HSE gives MoTaC₂ (P6₃/mmc) a calculated bandgap energy of 0.00 eV.

HSE predicts that Hf₂WSe₄Te₂ (P3m1) has a calculated bandgap energy of 0.00 eV.

GW (G0W0 from HSE06) gives Ga₂BP₃ (P3m1) (under uniaxial strain of +2.4% in the [0001] direction) (remark: doubtful: the k-points may have missed a band edge, or a crossing of bands) a calculated bandgap energy of 1.75 eV.

r²SCAN-L predicts that CdMgS₂ (Pmn2₁) (under uniaxial strain of +1.2% in the [001] direction) has a calculated bandgap energy of 2.21 eV.

HSE gives Al₃P₂Sb (I-4m2) ((001) in-plane biaxial strain of +2%) a calculated bandgap energy of 1.73 eV.

evGW@r²SCAN gives BaSr5Si2O10 (Fmm2) a calculated bandgap energy of 6.13 eV.

HISS predicts that MgFeGa (I4mm) (remark: not the ground state; doubtful: it relaxed to a cell whose proportions differ from the given one's by over 8%) has a calculated bandgap energy of 0.00 eV.

r²SCAN0 predicts that ZrF₄ (Fdd2) has a calculated bandgap energy of 9.59 eV.

Experimentally, MnNiO3 (rhombohedral, R-3) has a band gap of 2.2 eV (nanostructure, UV-visible absorption). HSE predicts that ilmenite-type MnNiO₃ (R-3) ((0001) in-plane biaxial strain of -2%) has a calculated bandgap energy of 3.58 eV.

GGA-PBEsol predicts that Mg₂PbSiP₄ (I-4) (cell parameters taken from Mg₂PbSiAs₄) has a calculated bandgap energy of 0.78 eV.

HSE predicts that TiRuRh₂ (P4/mmm) (cell parameters taken from TiRuNi₂) has a calculated bandgap energy of 0.00 eV.

HSE predicts that Li₂SnF₆ (P-31m) has a calculated bandgap energy of 7.87 eV.

HSE predicts that Pt₄AlGa₃Ge₄ (P-43m) (under uniaxial strain of +2% in the [001] direction) has a calculated bandgap energy of 0.00 eV.

GGA-PBEsol gives ScGaAl₂N₄ (P3m1) a calculated bandgap energy of 2.90 eV.

In the lab, Bi2Se2Te (alloy, R-3m) shows a band gap of 0.25 eV (ARPES at 10-80 K). HISS gives Bi₂Se₂Te (I4/mmm) a calculated bandgap energy of 0.00 eV.

r²SCAN predicts that Rb₄OSe (P4/mmm) has a calculated bandgap energy of 1.35 eV.